Calculations on KTlH<sub>2</sub>F<sub>4</sub> (space group I422) with hybrid DFT (HSE06) yield a ΔH<sub>f</sub> of -2.1 eV/atom.
With DFT (r2SCAN), we obtain for the W-Pt compound WPt<sub>3</sub> (space group P4/mmm) a ΔH<sub>f</sub> of -0.2 eV/atom.
Calculations on AlAsSe<sub>3</sub> (space group C2/m) with rVV10 yield an average volume per atom of 27 Å3/atom.
With hybrid DFT (HSE06), we obtain for AgInGeSe<sub>4</sub> (space group I-4) (+1.5% [001] uniaxial strain, lateral dimensions fixed) a mean nearest-neighbor separation of 2.457 Å, a shortest bond length from Se to its first coordination sphere of 2.379 Å and a longest Se bond length in the first coordination shell of 2.688 Å.
Calculations on cubic ZnS (+1.6% biaxial (110) strain at constant perpendicular cell length) with DFT (r2SCAN) yield an E<sub>strained</sub> − E<sub>unstrained</sub> of 5.630 meV atom⁻¹ and an avg. in-plane stress (+ = tension) of 2.784 GPa.
With hybrid DFT (HSE06), we obtain for indium sulfide (InS) (space group Pnnm) ((100) biaxial strain, ε = -2.4%) (remark: doubtful: the result may owe much to the strain of another method's geometry) a calculated minimum direct band gap of 2.754 eV. Measurements on unstrained InS (orthorhombic, Pnnm) find a smallest direct gap of 2.58 eV (single crystal, 10 K, optical absorption).
Calculations on magnesium cadmium telluride (Mg<sub>2</sub>CdTe<sub>3</sub>) (space group Cc) with DFT (r2SCAN) yield an avg. distance from Te to its 4 NNs of 2.813 Å.
With HSE12s, we obtain for the Pt-Al-Sn compound PtAl<sub>4</sub>Sn (space group P4/mmm) a density of states N(E) averaged over approximately E<sub>F</sub> ± 0.2 eV of 0.214 states/eV per atom.
With DFT (r2SCAN), we obtain for Mg<sub>2</sub>Hg<sub>2</sub>SSe<sub>3</sub> (space group P3m1) a lowest Γ-point phonon frequency excluding acoustic modes (imaginary reported as negative) of 21.00 cm^-1.
With TM, we obtain for zirconium niobium titanium nitride (ZrNbTi<sub>2</sub>N<sub>4</sub>) (space group Pmm2) a density of states N(E) averaged over approximately E<sub>F</sub> ± 0.2 eV of 0.449 states/eV per atom.
With rSCAN, we obtain for ZrTiNbAu (space group P4mm) (remark: doubtful: it includes the strain energy of another functional's geometry) a ΔH<sub>f</sub> of -0.3 eV/atom.
Calculations on the Hf-Al compound Hf<sub>2</sub>Al (space group I4/mcm) with DFT-LDA yield a density of states N(E) averaged over approximately E<sub>F</sub> ± 0.2 eV of 1.090 states/eV per atom.